Simulation summary

With r²SCANh, we obtain for triclinic MgZn2Be2Se5 in No. 1 a theoretical band gap of 3.68 eV.
With HSEsol, we obtain for monoclinic Mg2BeP2 in No. 14 a theoretical band gap of 1.62 eV.
Calculations on InGaF4 in P4/mbm with HSE06 yield a theoretical band gap of 4.03 eV.
With HSE06, we obtain for orthorhombic CsLuCdS3 in No. 63 a theoretical band gap of 3.76 eV.
Measurements on BaBiO2Cl (Cmcm) find a band gap of 3.71 eV (powder, UV-vis diffuse reflectance). With an optimally tuned hybrid with spin-orbit coupling, we obtain for orthorhombic BaBiO2Cl in No. 63 a theoretical band gap of 4.69 eV.
Calculations on hexagonal AgBiF4 in No. 174 with HSE06 yield a theoretical band gap of 4.83 eV.
Calculations on orthorhombic TiVO4 in No. 30 with HSE06 yield a theoretical band gap of 1.70 eV.
With HSE06, we obtain for monoclinic Ag2TeI6 in No. 5 a theoretical band gap of 1.67 eV.
With HSE06, we obtain for rhombohedral KMg4P3 in No. 166 a theoretical band gap of 1.93 eV.
Calculations on orthorhombic CoFe3Al2O8 in No. 44 with r²SCAN+U yield a theoretical band gap of 0.72 eV.
With HSEsol, we obtain for tetragonal MgZn2P2 in No. 137 a theoretical band gap of 1.81 eV.
Calculations on cubic SrCrO3 (strontium chromite) in No. 221 with r²SCAN+U yield a theoretical band gap of 0.52 eV.
Calculations on CaBiAlO4 in I4mm with HSE06 yield a theoretical band gap of 3.41 eV.
With HSE06, we obtain for δ-zinc(II) chloride a theoretical band gap of 5.64 eV.
With r2SCAN, we obtain for hexagonal ScNi3Be2 in No. 191 a theoretical band gap of 0.00 eV.
With HSE06, we obtain for FeTaO4 in P2/c a theoretical band gap of 4.04 eV.